First-principles data

According to DFT-PBE, the (010) surface of YSc2N3 (Immm) (4.7 Å film) has a surface energy γ of 0.99 J/m².
According to r2SCAN+D4, a neutral bismuth-site vacancy in rubidium bismuth telluride (RbBiTe2) (P6_3/mmc, #194) (32-atom cell, from the pure elements) (remark: doubtful) has a formation energy E_f of 4.07 eV.
According to DFT-PBEsol, the La-Pd-In compound LaPd2In (P6_3/mmc, #194) has an a-axis lattice constant of 4.625 Å and a length of lattice vector c of 9.214 Å. Measurements on it find a = 4.649, c = 9.362 Å (powder X-ray diffraction).
At the vdW-DF-cx level, the (11-20) surface plane of Ga2NP (R3m, #160) (7.0 Å film) (remark: doubtful: it includes the strain energy of another functional's geometry) shows a surface energy γ of 0.71 J/m².
According to DFT (LDA), the (11-20) surface plane of tungsten molybdenum carbide (WMo2C3) (P-6m2, #187) (7.2 Å film) has an electron work function of 4.70 eV.
According to vdW-DF-cx, Pb substituting for Ti in TiS (P-6m2) (1 in 18) has a density of states within about 0.4 eV of the Fermi energy of 0.431 states/eV per atom.
At the PBE+D3(BJ) level, W2MoS3Se3 (Cm) shows a harmonic mean of the directional hole effective masses of 0.764 mₑ.
According to LDA (VWN), a sheet of In2TeSe (R3m) (2 layers) has a calculated band gap of 0.67 eV.
According to DFT-PBEsol, sodium selenide (Na2Se) (I4/mmm, #139) has a G_H of 15.20 GPa and a Young's modulus (Voigt–Reuss–Hill average) of 38.00 GPa.
According to DFT-PBE, a sheet of Sn2AsBr (Pmn21) (1 layer) has a calculated band gap of 0.64 eV.
According to DFT-PBE, Tl (P6_3/mmc, #194) (under -1% of biaxial strain in the (0001) plane) has an a-axis lattice constant of 3.581 Å and a length of lattice vector c of 5.635 Å. Measurements on unstrained Tl (hexagonal, P63/mmc) find a = 3.46, c = 5.53 Å.
According to PBEsol+D3(BJ), BiSb3S3Te3 (R3m, #160) has a calculated widest gap in the density of states around E_F of 0.277 eV and a calculated electronic gap between occupied and empty levels of 0.277 eV.
At the DFT-PBE level, cadmium tin telluride (CdSn2Te3) (P-3m1, #164) shows a calculated band gap of 0.00 eV.
According to PET-OMAD-S (machine-learned potential), wurtzite AlN (P63mc) has a V/N of 10.5 Å³ per atom. As measured, AlN (P63mc) has a volume of 10.43 Å³/atom (diffraction).
According to HSE06@PBE, ordered MoS1.5Te0.5 (Cm, #8) has a calculated minimum direct band gap of 1.822 eV.
According to HSE06@PBE, antimony at the arsenic position (site 3 of 4) in ordered Ga0.8Al0.2P0.2As0.8 (Cm, #8) (1 in 12) has a calculated widest gap in the density of states around E_F of 1.032 eV and a calculated electronic gap between occupied and empty levels of 1.032 eV.
At the DFT-PBE level, barium palladium fluoride (BaPdF4) (I4/mcm, #140) shows an a-axis lattice constant of 6.274 Å and a length of lattice vector c of 11.04 Å. In the lab, it shows a = 6.12, c = 10.981 Å (KBrF4 type).
According to rev-vdW-DF2, P substituting for Se (site 5 of 8) in HfZrTi2Se8 (P3m1) (12.5% P) has a density of states within about 0.4 eV of the Fermi energy of 0.336 states/eV per atom.
According to DFT (r2SCAN), nitrogen at the carbon position (next to 4 Si) in WSiC2 (P3m1, #156) (1 in 16) has a substitutional energy of -1.34 eV.
At the DFT (r2SCAN) level, a neutral indium-site vacancy in indium gallium sulfide (InGaS3) (R3c, #161) (30-atom cell) (remark: doubtful) shows a total spin moment per cell of 3 Bohr magnetons.
At the DFT-PBEsol level, a sheet of SnPtSSe3 (remark: doubtful) shows a valence band maximum below the vacuum level of 5.54 eV.
According to DFT-PBE, a neutral germanium-site vacancy in ordered Si0.5Ge0.5 (R-3m, #166) (52-atom cell) has an average outward breathing displacement of the defect's nearest neighbours of -0.281 Å and a largest displacement magnitude among host-lattice atoms of 0.349 Å.
At the HSE06@PBE level, lanthanum platinum oxide (La2Pt2O7) (Fd-3m, #227) shows a calculated widest gap in the density of states around E_F of 2.474 eV and a calculated electronic gap between occupied and empty levels of 2.474 eV.
According to DFT (LDA), rock-salt ZrN has a V/N of 11.6 Å³ per atom. As measured, it has a volume of 11.99 Å³/atom (diffraction).